Computed values

ordered Mg$_{0.5}$Cd$_{0.5}$Ni$_2$Ga [Cmmm], using the MgCdPt$_4$Ga$_2$ cell parameters; LDA (VWN); density of states N(E) averaged over approximately E$_F$ ± 0.2 eV 0.586 states/eV per atom
Ba$_2$Cu$_4$Sn$_3$Bi [P-4m2], (100) biaxial strain, ε = -1%; DFT (PBEsol) (remark: doubtful); density of states N(E) averaged over approximately E$_F$ ± 0.2 eV 0.538 states/eV per atom
Ba$_2$CdIn$_7$ [P-4m2]; DFT (PBEsol) (remark: doubtful); density of states N(E) averaged over approximately E$_F$ ± 0.2 eV 0.338 states/eV per atom
Hf$_3$RhCo$_2$Al$_3$ [P-62m]; r2SCAN+rVV10; density of states N(E) averaged over approximately E$_F$ ± 0.2 eV 0.576 states/eV per atom
LuNiGa$_5$ [P4/mmm]; DFT (r2SCAN); density of states N(E) averaged over approximately E$_F$ ± 0.2 eV 0.346 states/eV per atom
Fe$_5$RhPd$_2$ [I4/mmm]; DFT (r2SCAN); density of states N(E) averaged over approximately E$_F$ ± 0.2 eV 0.860 states/eV per atom; spin polarisation near the Fermi level -67.66 %; maximum atom-resolved spin moment 3.072 μB
ordered Ti$_{0.5}$Hf$_{0.5}$N [R-3m]; DFT (r2SCAN); density of states N(E) averaged over approximately E$_F$ ± 0.2 eV 0.390 states/eV per atom; ⟨v$_F$⟩ 6.453 10⁵ m/s
BaInP [P63/mmc]; hybrid DFT (HSE06); density of states N(E) averaged over approximately E$_F$ ± 0.2 eV 0.365 states/eV per atom
Pb$_2$FeTaO$_6$ (lead ferrotantalate) [P4/mmm], (110) biaxial strain, ε = -2.4%; r2SCAN+SOC (remark: not the ground state); density of states N(E) averaged over approximately E$_F$ ± 0.2 eV 0.091 states/eV per atom; maximum atom-resolved spin moment 4.073 μB; max. abs. orbital moment on a single atom 0.025 μB; vs experiment: unstrained Pb2FeTaO6 (alloy, R3m): ordered moment = 3.08 μB (for Fe, 10 K, neutron powder diffraction)
Co$_4$Ru$_3$Al [Cm]; TM; density of states N(E) averaged over approximately E$_F$ ± 0.2 eV 1.090 states/eV per atom; spin polarisation near the Fermi level -17.61 %; maximum atom-resolved spin moment 1.575 μB
Zr$_2$Fe$_2$RhPdAl$_2$ [P-4m2], using the Ti$_2$Fe$_2$RhPdAl$_2$ cell parameters; HSE12s; density of states N(E) averaged over approximately E$_F$ ± 0.2 eV 0.305 states/eV per atom
In$_3$AuAl$_3$Ge$_2$ [P-62m]; rev-vdW-DF2 (remark: doubtful); density of states N(E) averaged over approximately E$_F$ ± 0.2 eV 0.372 states/eV per atom
Pt$_3$S$_3$TeSe$_2$ [Cm], (001) biaxial strain, ε = +1.6%; DFT-LDA; density of states N(E) averaged over approximately E$_F$ ± 0.2 eV 0.162 states/eV per atom
ordered LuTe$_{0.5}$S$_{0.5}$ [R-3m]; DFT-LDA; density of states N(E) averaged over approximately E$_F$ ± 0.2 eV 0.343 states/eV per atom; ⟨v$_F$⟩ 3.989 10⁵ m/s
Cr$_5$Ru$_3$ [Cmmm]; LDA (VWN); density of states N(E) averaged over approximately E$_F$ ± 0.2 eV 0.964 states/eV per atom; maximum atom-resolved spin moment 0.000 μB
TaNiGe [Imm2]; hybrid DFT (HSE06); density of states N(E) averaged over approximately E$_F$ ± 0.2 eV 0.302 states/eV per atom